Calculated properties

## Cr2SbAsO6 (space group P-3, trigonal)
r2SCAN results
atomic volume: 14.5 Å³/atom

## LuBO3 (space group P21/m)
r2SCANh results
atomic volume: 10.7 Å³/atom
measured: LuBO3 (R-3c): volume 11.31 Å³/atom (diffraction)

## rhombohedral AlBiO3
r2SCAN+rVV10 results
atomic volume: 11.0 Å³/atom

## Mn5GeSb2 (space group P21/m)
r2SCAN results
atomic volume: 18.7 Å³/atom

## stannous iodide (SnI2) (space group C2/m, monoclinic)
r2SCAN+rVV10 results
atomic volume: 38.4 Å³/atom

## UOSe (space group P4/nmm)
r2SCAN+rVV10 results
atomic volume: 17.8 Å³/atom
measured: volume 17.48 Å³/atom (113 K, diffraction)

## Li2MgSiO4 (space group I-42m)
r2SCAN+U results
atomic volume: 10.0 Å³/atom
measured: Li2MgSiO4 (P21/c): volume 10.51 Å³/atom (diffraction)

## Fe8Ba3Ge3As5 (space group Amm2, orthorhombic)
r2SCAN results
atomic volume: 22.5 Å³/atom

## LiCaLaF6 (space group P3)
r2SCAN results
atomic volume: 12.4 Å³/atom

## NdLiS2 (space group Pm, monoclinic)
r2SCAN results
atomic volume: 22.8 Å³/atom

## SnNaP (space group P63mc, hexagonal)
rev-vdW-DF2 results
atomic volume: 25.6 Å³/atom

## Mn2K3P2F (space group Imm2, orthorhombic)
r2SCAN results
atomic volume: 22.8 Å³/atom

## Mn2La3Si2H5 (space group I4/mmm, tetragonal)
r2SCAN results
atomic volume: 15.2 Å³/atom

## potassium tetrafluoroferrate(III) (KFeF4) (space group Cmcm, orthorhombic)
PBE results
atomic volume: 16.0 Å³/atom
measured: KFeF4 (Pmn21): volume 15.11 Å³/atom (diffraction)

## Mo2NiO6 (space group Pnnm, orthorhombic)
r2SCAN+U results
atomic volume: 11.0 Å³/atom

## Ag2BaSiS4 (space group I222, orthorhombic)
r2SCAN+rVV10 results
atomic volume: 22.6 Å³/atom

## fluorite-type radium difluoride
r2SCAN results
atomic volume: 21.8 Å³/atom
measured: volume 21.52 Å³/atom (diffraction)

## NiMoP (space group P-62m, hexagonal)
r2SCAN results
atomic volume: 12.1 Å³/atom
measured: volume 12.24 Å³/atom (diffraction)

## CrNa2Cl4 (space group P21/c, monoclinic)
r2SCAN+U results
atomic volume: 22.6 Å³/atom
measured: volume 22.69 Å³/atom (diffraction)

## Ni2CoLi5Si4 (space group P-3m1, trigonal)
r2SCAN results
atomic volume: 11.4 Å³/atom

## nadorite (PbSbO2Cl)
r2SCAN+rVV10 results
atomic volume: 18.6 Å³/atom
measured: volume 18.69 Å³/atom (diffraction)

## RaKTeF (space group P4/nmm, tetragonal)
HSE06 results
atomic volume: 32.8 Å³/atom

## Cs3Mn4Sb2Cl17 (space group P-3m1)
r2SCAN+U+rVV10 results
atomic volume: 27.6 Å³/atom

## Ni2Sr2GeN (space group Immm, orthorhombic)
r2SCAN results
atomic volume: 19.1 Å³/atom